At the r2SCAN meta-GGA level, hexagonal ScMoC2 (#194) shows a formation energy of -0.46 eV per atom.
At the HSE06 hybrid DFT level, cubic Ca3SnS4 (#221) shows a formation energy of -1.83 eV per atom.
According to DFT (PBE), hexagonal Zr6MoPb2 (#189) has a formation energy of -0.15 eV per atom.
At the r2SCAN+rVV10 level, tetragonal ThNiAsN (#129) shows a formation energy of -1.32 eV per atom.
At the r2SCAN meta-GGA level, ThRhP (P-6m2) shows a formation energy of -1.44 eV per atom.
At the r2SCAN meta-GGA level, trigonal Mg3CdTa2O9 (#158) shows a formation energy of -2.85 eV per atom.
At the r2SCAN+U level, rhombohedral Li2CaMnF6 (#146) shows a formation energy of -3.38 eV per atom.
According to r2SCAN+rVV10, rhombohedral BaCaNCl (#160) has a formation energy of -1.74 eV per atom.
According to r2SCAN meta-GGA, rhombohedral In2TeS (#166) has a formation energy of -0.43 eV per atom.
At the r2SCAN meta-GGA level, orthorhombic B2O3 (#43) shows a formation energy of -2.51 eV per atom. In experiments on B2O3 (phase not stated), the formation enthalpy is -303.64 kcal/mol (298 K, crystalline, not glass).
At the r2SCAN meta-GGA level, cubic K3NbS4 (#217) shows a formation energy of -1.43 eV per atom.
According to r2SCAN+U, beta2-Na2UF6 has a formation energy of -3.60 eV per atom.
At the r2SCAN+rVV10 level, tetragonal LiFeS2 (#122) shows a formation energy of -0.93 eV per atom.
According to r2SCAN meta-GGA, tetragonal ScNb4C5 (#87) has a formation energy of -0.72 eV per atom.
According to r2SCAN meta-GGA, orthorhombic CuPtO2 (#47) has a formation energy of -0.61 eV per atom.
According to r2SCAN meta-GGA, antifluorite Mg2Sn (#225) has a formation energy of -0.26 eV per atom. In the lab, it shows a formation enthalpy of -80.6 kJ/mol.
According to r2SCAN meta-GGA, Lu3Y2Ge3 (Cmcm) has a formation energy of -0.90 eV per atom.
According to rev-vdW-DF2, rhombohedral Ba3GeSeS4 (#160) has a formation energy of -1.67 eV per atom.
At the DFT (PBEsol) level, LaSbSe (I4/mmm) shows a formation energy of -1.53 eV per atom.
According to r2SCAN meta-GGA, rhombohedral AcInSe2 (#166) has a formation energy of -1.54 eV per atom.
At the r2SCAN meta-GGA level, tetragonal CaOsB (#129) shows a formation energy of -0.26 eV per atom.
At the r2SCAN meta-GGA level, tetragonal SrAuSi3 (#129) shows a formation energy of -0.34 eV per atom.
According to r2SCAN meta-GGA, orthorhombic Yb2InN (#63) has a formation energy of -1.10 eV per atom.
According to DFT (PBEsol), K2Li5Sb2 (P-3m1) has a formation energy of -0.51 eV per atom.
At the r2SCAN meta-GGA level, TaRh2Ir (P4/mmm) shows a formation energy of -0.69 eV per atom.
At the r2SCAN+rVV10 level, CsRb2PtGe4 (Pmmn) shows a formation energy of -0.31 eV per atom.
At the r2SCAN meta-GGA level, rhombohedral Hg2SiF6 (#160) shows a formation energy of -2.45 eV per atom.
At the r2SCAN meta-GGA level, rhombohedral perovskite LaCoO3 shows a formation energy of -2.54 eV per atom. Measurements on it find a formation enthalpy of -1232 kJ/mol (powder, 298.15 K, acid solution calorimetry).
At the r2SCAN meta-GGA level, rhombohedral Cu4SnP10 (#160) shows a formation energy of -0.18 eV per atom.
According to HSE06 hybrid DFT, Pb2Pt3Se6 (P3m1) has a formation energy of -0.47 eV per atom.
At the HSE06 hybrid DFT level, rhombohedral NaBiTi2O6 (#155) shows a formation energy of -2.45 eV per atom.
According to r2SCAN meta-GGA, monoclinic CaIn2O4 (#12) has a formation energy of -2.21 eV per atom.